According to r²SCAN, B-ditantalum pentoxide (at a pressure of 9 GPa) has a V/N of 11.3 A^3/atom. When Ta2O5 (Pmmm) at ambient pressure is measured, the volume is 12.73 Å³/atom (diffraction).
At the GGA-PBEsol level, rhombohedral PdPtBr6 in No. 148 shows a V/N of 24.3 A^3/atom.